First-principles data

| compound | space group | case | expt. | theory | atomic volume [Å³ per atom] |
|---|---|---|---|---|---|
| BaIn2Te4 | I422 | - | - | DFT (r2SCAN) | 38.6 |
| YPd5Al4 | P4/mmm | +1.5% uniaxial strain along [100] | - | DFT-PBEsol | 15.3 |
| Pd-Ag-Cu compound PdAgCu₃ | C2/c, #15 | - | - | DFT-PBEsol | 13.1 |
| Y4Rh3Pt | P4/mmm | - | - | PET-MAD-S 1.6 (machine-learned potential) | 20.2 |
| post-perovskite magnesium metagermanate | Cmcm, #63 | biaxially strained by +2% in the (100) plane | unstrained MgGeO3 (C2/c): volume = 10.88 Å³/atom (293 K, diffraction) | rigid-ion Morse (force field) | 9.7 |
| Fe-Co-Ni compound FeCoNi₄ | C2/m, #12 | - | - | DFT-PBEsol | 10.5 |
| WMo3S2Te6 | Imm2 | +1.5% biaxial strain in the (010) plane | - | r²SCAN+rVV10 | 24.6 |
| TeSe₂ | Pa3̄, #205 | - | - | r²SCAN+D3(BJ) | 26.7 |
| Ca₂LaPt₂PdGe₃ | Amm2, #38 | - | - | hybrid DFT (HSE06) | 20.2 |
| PbSbAsO₆ | P312, #149 | - | - | MACE-MPA-0 (machine-learned potential) | 14.3 |
| CoNiAgSb₄ (cobalt nickel silver antimonide) | C2/m, #12 | biaxially strained by -1% in the (010) plane | - | DFT-PBEsol | 19.9 |
| NiGe2 | C2/m | +1.5% uniaxial strain along [100] | - | PET-OMat-S (machine-learned potential) | 15.6 |
| Ti4MoSi3 | Cmmm | at 4 GPa | - | PET-OMAD-S (machine-learned potential) | 14.1 |
| Bi₂CN₂O₂ | P3̄m1, #164 | biaxially strained by +2.4% in the (101̄0) plane | - | DFT (r2SCAN) | 16.0 |
| Zr₄S₂Se₅Te | P3m1, #156 | biaxially strained by +1.5% in the (0001) plane | - | r²SCAN+D3(BJ) | 26.0 |
| Zr₆IrSb₂ (zirconium iridium antimonide) | P6̄2m, #189 | biaxially strained by +2.4% in the (0001) plane | - | DFT (r2SCAN) | 22.5 |